Computed values

Task: estimate the rev-vdW-DF2 result for a sheet of TiHf3S2Se6 (C2) (2 layers) (remark: doubtful: the cells may differ in a second way, such as a distortion that only some of them made, so their differences needn't come from the stated change).
Answer: calculated smallest direct gap 0.325 eV

Q: What does HISS give for a (11-20)-oriented surface of ordered Hg0.75Zn0.25Te (R3m) (11.3 Å film)?
A: The calculated smallest direct gap is 1.511 eV.

Task: estimate the hybrid DFT (HSE06) result for a (100)-oriented surface of K2NiF4-type Ca2SiO4 (I4/mmm) (5.3 Å film).
Answer: calculated smallest direct gap 3.852 eV

Q: What does DFT (r2SCAN) give for a (110)-oriented surface of Cs2Sb (Pnma) (8.8 Å film) (remark: doubtful: the gap is so narrow that the bands may be crossed or inverted)?
A: The calculated smallest direct gap is 0.078 eV.

Task: estimate the GW (G₀W₀@r2SCAN) result for a (001)-oriented surface of PbS2 (Pnnm) (10.9 Å film).
Answer: calculated smallest direct gap 1.164 eV

Task: estimate the hybrid DFT (HSE06) result for a (10-10)-oriented surface of Zn2Cd3MgS6 (P31m) (6.0 Å film).
Answer: calculated smallest direct gap 3.468 eV

Task: estimate the TASK result for ZrSnO4 (C2/c).
Answer: calculated smallest direct gap 4.982 eV

Task: estimate the hybrid DFT (HSE06) result for a (100)-oriented surface of Zn2MgS2Te (Imm2) (8.0 Å film).
Answer: calculated smallest direct gap 2.636 eV

Task: estimate the HSEsol result for the (001) surface of ZnAs2 (P43212) (9.7 Å film).
Answer: calculated smallest direct gap 2.121 eV
When bulk ZnAs2 (P21/c) is measured, the band gap is 0.9 eV (298 K).

Task: estimate the r2SCAN+D3(BJ)-ATM result for a (010)-oriented surface of GaAuAg2F6 (C2/m) (17.1 Å film).
Answer: calculated smallest direct gap 1.955 eV

Task: estimate the hybrid DFT (HSE06) result for a (010)-oriented surface of ZrRb2Cl4Br2 (C2/m) (7.2 Å film).
Answer: calculated smallest direct gap 4.617 eV
Experimentally, bulk ZrRb2Cl4Br2 (alloy, Fm-3m) has an optical gap of 3.78 eV (optical band gap).

Task: estimate the r2SCAN+D3(BJ)-ATM result for Ga4InPAs4 (R3m).
Answer: calculated smallest direct gap 0.515 eV

Task: estimate the hybrid DFT (HSE06) result for a (010)-oriented surface of NaSO2Br (P2_1/m) (11.0 Å film).
Answer: calculated smallest direct gap 2.446 eV

Task: estimate the GW (G₀W₀@r2SCAN) result for a sheet of WMo2S6 (Cm) (2 layers).
Answer: calculated smallest direct gap 1.872 eV

Q: What does hybrid DFT (HSE06) give for CsHIF7 (P-1)?
A: The calculated smallest direct gap is 6.633 eV.

Task: estimate the HSEsol result for a (100)-oriented surface of ZnHg2Cd2S5 (I-4m2) (6.1 Å film).
Answer: calculated smallest direct gap 2.175 eV

Task: estimate the DFT-PBEsol result for a (11-20)-oriented surface of HgGeSe (P3m1) (5.9 Å film).
Answer: calculated smallest direct gap 0.458 eV

Q: What does HSE06+D3 give for SnCu2Cl6 (R3)?
A: The calculated smallest direct gap is 2.356 eV.

Task: estimate the hybrid DFT (HSE06) result for IrTaO4 (C2/m).
Answer: calculated smallest direct gap 2.834 eV

Q: What does rev-vdW-DF2 give for a sheet of PtSn3S8 (R-3m) (2 layers)?
A: The calculated smallest direct gap is 1.344 eV.

Task: estimate the DFT-PBEsol result for a (010)-oriented surface of Ag2BaTe2 (Pnma) (9.2 Å film).
Answer: calculated smallest direct gap 1.122 eV

Task: estimate the LDA (VWN) result for a sheet of PbAt2 (R-3m) (1 layer).
Answer: calculated smallest direct gap 2.264 eV

Q: What does GW (G₀W₀@r2SCAN) give for a sheet of ordered SnTe0.25S1.75 (P3m1) (2 layers)?
A: The calculated smallest direct gap is 1.858 eV.

Q: What does hybrid DFT (HSE06) give for a (11-20) film of MgCN2 (about 8 Å thick, with Ba for the outermost Mg)?
A: The calculated smallest direct gap is 2.782 eV.